At the DFT (PBEsol) level, LaTaO4 (Pbca, #61) shows a lattice constant a of 7.494 Å, a lattice constant b of 7.931 Å, a lattice constant c of 11.01 Å, a density of 7.795 g/cm³, a mean distance to the nearest neighbour of 2.033 Å and a shortest distance from Ta to another atom of 1.944 Å. In the lab, it shows a = 7.464, b = 7.829, c = 11.218 Å (diffraction, on the paper's own axes).
At the vdW-DF3-opt1 level, C10H6N4O4 (Fmmm, #69) shows a volume of 9 Å³ per atom. In experiments on it, the volume is 9.86 Å³/atom (293 K, diffraction).
At the mTASK level, LiNbO2 (P63/mmc) (+3% uniaxial strain along [1-100]) shows a hole mass (harmonic mean over directions) of 0.626 m_e.
According to r2SCAN meta-GGA, Ba7Y3O2 (Cmmm, #65) (remark: doubtful: it relaxed to a cell whose proportions differ from the given one's by over 8%) has a volume of 39 Å³ per atom.